Computed values

According to DFT-r2SCAN, rhombohedral Hf$_{3}$Hg$_{2}$N$_{2}$ [R$\bar{3}$m] has a shear modulus μ of 63 GPa and an E-modulus of 166 GPa. According to DFT-r2SCAN, cubic AlPaPt [F$\bar{4}$3m] has a shear modulus μ of 34 GPa and an E-modulus of 95 GPa. According to DFT-r2SCAN, cubic Co$_{2}$InNb [Fm$\bar{3}$m] has a shear modulus μ of 92 GPa and an E-modulus of 237 GPa. According to DFT-r2SCAN, tetragonal CrFeSn$_{4}$ [I422] has a shear modulus μ of 50 GPa and an E-modulus of 121 GPa. According to DFT-r2SCAN, trigonal AlTeY [P$\bar{3}$m1] has a shear modulus μ of 12 GPa and an E-modulus of 31 GPa. At the DFT-r2SCAN level, hexagonal Co$_{2}$SiTi [P6$_{3}$/mmc] shows a shear modulus μ of 105 GPa and an E-modulus of 264 GPa. According to DFT-r2SCAN, cubic As$_{6}$Mg$_{3}$Ni$_{20}$ [Fm$\bar{3}$m] has a shear modulus μ of 45 GPa and an E-modulus of 122 GPa. According to r2SCAN+U, triclinic Ni$_{9}$O$_{10}$Zn [P$\bar{1}$] has a shear modulus μ of 104 GPa and an E-modulus of 267 GPa. At the DFT-r2SCAN level, orthorhombic Mo$_{3}$Nb$_{3}$Tc [Pnma] shows a shear modulus μ of 108 GPa and an E-modulus of 281 GPa. According to DFT-r2SCAN, tetragonal AlRu$_{2}$Zr [P4/mmm] has a shear modulus μ of 93 GPa and an E-modulus of 242 GPa. According to DFT (LDA), tetragonal Ge$_{3}$NbSc$_{4}$ [I4/mcm] has a shear modulus μ of 55 GPa and an E-modulus of 143 GPa. At the DFT-PBEsol level, tetragonal Ir$_{3}$Sc$_{4}$Sn [P4/mmm] shows a shear modulus μ of 53 GPa and an E-modulus of 143 GPa. At the r2SCAN+rVV10 level, CsAgZn12Al2 [Amm2] shows a shear modulus μ of 17 GPa and an E-modulus of 45 GPa. At the DFT-r2SCAN level, monoclinic S$_{3}$SeSi$_{8}$Zr$_{12}$ [P2$_{1}$/m] shows a shear modulus μ of 78 GPa and an E-modulus of 197 GPa. According to DFT (LDA), B-type dysprosium sesquioxide has a shear modulus μ of 73 GPa and an E-modulus of 192 GPa. Measurements on Dy2O3 (Ia-3) find a Young's modulus of 186 GPa (powder, sonic resonance). Measurements on Dy2O3 (Mn2O3 type, Ia-3) find a shear modulus of 64.4 GPa (polycrystal, 298 K, resonance). At the DFT-r2SCAN level, rhombohedral Mg$_{2}$O$_{6}$PbZr [R3] shows a shear modulus μ of 69 GPa and an E-modulus of 180 GPa. According to DFT-r2SCAN, La3Ir2Cu [Pnma] has a shear modulus μ of 19 GPa and an E-modulus of 52 GPa. At the DFT-r2SCAN level, orthorhombic zinc tin nitride [Pmc2$_{1}$] shows a shear modulus μ of 71 GPa and an E-modulus of 184 GPa. According to DFT-r2SCAN, orthorhombic CaPtSn [Pnma] has a shear modulus μ of 31 GPa and an E-modulus of 84 GPa. At the r2SCAN+rVV10 level, Na3BiO4 [P2/c] shows a shear modulus μ of 47 GPa and an E-modulus of 116 GPa. According to DFT-r2SCAN, cubic Al$_{2}$FeRu [Fm$\bar{3}$m] has a shear modulus μ of 73 GPa and an E-modulus of 192 GPa. At the DFT-r2SCAN level, rhombohedral LuO$_{3}$Rh [R$\bar{3}$] shows a shear modulus μ of 63 GPa and an E-modulus of 171 GPa. According to r2SCAN+U, Ba4Ni3Cr(P2O7)4 [P1] has a shear modulus μ of 35 GPa and an E-modulus of 88 GPa. At the DFT-r2SCAN level, tetragonal As$_{4}$BeCdSi$_{2}$ [I$\bar{4}$] shows a shear modulus μ of 46 GPa and an E-modulus of 115 GPa. According to DFT-r2SCAN, tetragonal O$_{4}$ThTi [I4$_{1}$/amd] has a shear modulus μ of 52 GPa and an E-modulus of 140 GPa. At the r2SCAN+rVV10 level, tetragonal Au$_{2}$BiLa$_{4}$Y [I4/mcm] shows a shear modulus μ of 25 GPa and an E-modulus of 64 GPa. According to DFT-r2SCAN, CaScHfN3 [P3112] has a shear modulus μ of 143 GPa and an E-modulus of 341 GPa. According to DFT-r2SCAN, monoclinic BiC$_{6}$Hf$_{4}$Sc$_{4}$ [P2/m] has a shear modulus μ of 69 GPa and an E-modulus of 174 GPa. According to DFT-r2SCAN, monoclinic Cs$_{2}$Cu$_{3}$Se$_{4}$ [C2/m] has a shear modulus μ of 12 GPa and an E-modulus of 31 GPa. According to r2SCAN+rVV10, orthorhombic InN$_{4}$NbZn$_{2}$ [Pmn2$_{1}$] has a shear modulus μ of 58 GPa and an E-modulus of 155 GPa. At the DFT-r2SCAN level, hexagonal GeNi$_{6}$Si$_{2}$ [P$\bar{6}$2m] shows a shear modulus μ of 76 GPa and an E-modulus of 202 GPa. At the DFT-r2SCAN level, LiRuAl2 [P4/mmm] shows a shear modulus μ of 85 GPa.